formula & symmetry & system & functional & remark & result & expt. \\
\hline
CoNi$_{4}$Al$_{5}$(110) surface & C2/m & slab thickness = 7.6 Å & HSEsol & - & density of states within about 0.2 eV of the Fermi energy 0.285 states/eV per atom & - \\
Hf$_{2}$GaN(10$\bar{1}$0) surface & P6$_{3}$/mmc & slab thickness = 5.5 Å & DFT (r2SCAN) & - & density of states within about 0.2 eV of the Fermi energy 0.389 states/eV per atom & - \\
RhCo(110) surface & I4$_{1}$/amd & slab thickness = 5.1 Å & hybrid DFT (HSE06) & - & density of states within about 0.2 eV of the Fermi energy 0.282 states/eV per atom; maximum local spin moment 2.408 Bohr magnetons & - \\
VMo$_{2}$CrN$_{4}$(11$\bar{2}$0) surface & P$\bar{6}$m2 & slab thickness = 6.9 Å & DFT (PBEsol) & - & density of states within about 0.2 eV of the Fermi energy 0.688 states/eV per atom & - \\
PtTa2S4Se2 & C2/m & - & rVV10 & - & density of states within about 0.2 eV of the Fermi energy 0.172 states/eV per atom & - \\
Ir$_{3}$Rh & - & (111) slab, ca. 9 Å thick & LDA (VWN) & doubtful & density of states within about 0.2 eV of the Fermi energy 1.141 states/eV per atom & - \\
Cu$_{7}$GaAl$_{4}$(001) surface & P$\bar{1}$ & slab thickness = 6.3 Å & DFT (PBEsol) & doubtful & density of states within about 0.2 eV of the Fermi energy 0.358 states/eV per atom & - \\
Ta$_{5}$Rh$_{4}$Pt & P4/mmm & - & DFT (PBEsol) & - & density of states within about 0.2 eV of the Fermi energy 0.712 states/eV per atom; Hill-averaged shear modulus G$_{H}$ 102.7 GPa; polycrystalline Young's modulus (Hill) 272.5 GPa; stiffness matrix element C11 445.0 GPa; stiffness matrix element C12 136.9 GPa; stiffness matrix element C13 191.2 GPa & - \\
HfPdAgAl(110) surface & F$\bar{4}$3m & slab thickness = 13.6 Å & rev-vdW-DF2 & - & density of states within about 0.2 eV of the Fermi energy 0.588 states/eV per atom & - \\
CoRuP$_{2}$(001) surface & P2$_{1}$/m & slab thickness = 11.5 Å & optPBE-vdW & doubtful & density of states within about 0.2 eV of the Fermi energy 0.515 states/eV per atom & - \\
Pt$_{7}$SnSb$_{2}$(100) surface & I4/mmm & slab thickness = 7.9 Å & DFT (PBEsol) & - & density of states within about 0.2 eV of the Fermi energy 0.541 states/eV per atom & - \\
CoNi$_{3}$ & P$\bar{6}$m2 & - & DFT (r2SCAN) & - & density of states within about 0.2 eV of the Fermi energy 1.163 states/eV per atom; Fermi velocity averaged over the Fermi surface 2.988 10⁵ m/s; spin polarization around the Fermi energy -76.75 %; maximum local spin moment 1.935 Bohr magnetons & CoNi3 (alloy, Fm-3m): ordered moment 1.9 μB (for Co, neutron diffuse scattering) \\
RuIr$_{4}$Co$_{3}$(110) surface & P4/mmm & slab thickness = 7.5 Å & DFT (PBEsol) & - & density of states within about 0.2 eV of the Fermi energy 1.427 states/eV per atom; spin polarization around the Fermi energy -12.78 %; maximum local spin moment 1.491 Bohr magnetons & - \\
PtInF$_{6}$ & C2/m & atomically thin sheet, 1 layer thick & r2SCAN+rVV10 & doubtful: the average over energy may be far from the value at the Fermi level itself, and can even change the other way & density of states within about 0.2 eV of the Fermi energy 0.643 states/eV per atom & - \\
Co$_{3}$Ga & I4/mmm & - & r2SCAN+rVV10 & - & density of states within about 0.2 eV of the Fermi energy 0.600 states/eV per atom; Fermi velocity averaged over the Fermi surface 3.930 10⁵ m/s; spin polarization around the Fermi energy -44.07 %; maximum local spin moment 1.771 Bohr magnetons & - \\
RhPt$_{3}$(111) surface & Pm$\bar{3}$m & slab thickness = 9.0 Å & DFT (LDA) & doubtful & density of states within about 0.2 eV of the Fermi energy 2.042 states/eV per atom & - \\
RhCo2Ni & P4mm & (110) surface, 5.4 Å film & DFT (r2SCAN) & - & density of states within about 0.2 eV of the Fermi energy 0.970 states/eV per atom; spin polarization around the Fermi energy -65.38 %; maximum local spin moment 2.155 Bohr magnetons & - \\
ScCu$_{2}$Si & Cmcm & - & DFT (r2SCAN) & - & density of states within about 0.2 eV of the Fermi energy 0.377 states/eV per atom & - \\
Cu$_{4}$Al & - & (110) slab, approximately 12 Å thick, {210} in cubic notation, with platinum replacing the outermost copper & HISS & - & density of states within about 0.2 eV of the Fermi energy 0.234 states/eV per atom & - \\
La$_{2}$AgGa$_{2}$(100) surface & P4/mbm & slab thickness = 7.1 Å & DFT (PBEsol) & - & density of states within about 0.2 eV of the Fermi energy 1.117 states/eV per atom & - \\
LaMn2SiN & Cmcm & (100) surface, 3.8 Å film & N12 & not the ground state & density of states within about 0.2 eV of the Fermi energy 0.689 states/eV per atom; maximum local spin moment 1.973 Bohr magnetons & - \\
Be2Hf & P6/mmm & (11-20) surface, 5.6 Å film & DFT (PBEsol) & - & density of states within about 0.2 eV of the Fermi energy 0.902 states/eV per atom & - \\
V$_{5}$Mo$_{3}$(110) surface & P4/mmm & slab thickness = 8.5 Å & DFT (r2SCAN) & - & density of states within about 0.2 eV of the Fermi energy 0.935 states/eV per atom & - \\
La$_{2}$AgCu(100) surface & Pmn2$_{1}$ & slab thickness = 4.7 Å & DFT (PBEsol) & - & density of states within about 0.2 eV of the Fermi energy 1.218 states/eV per atom & - \\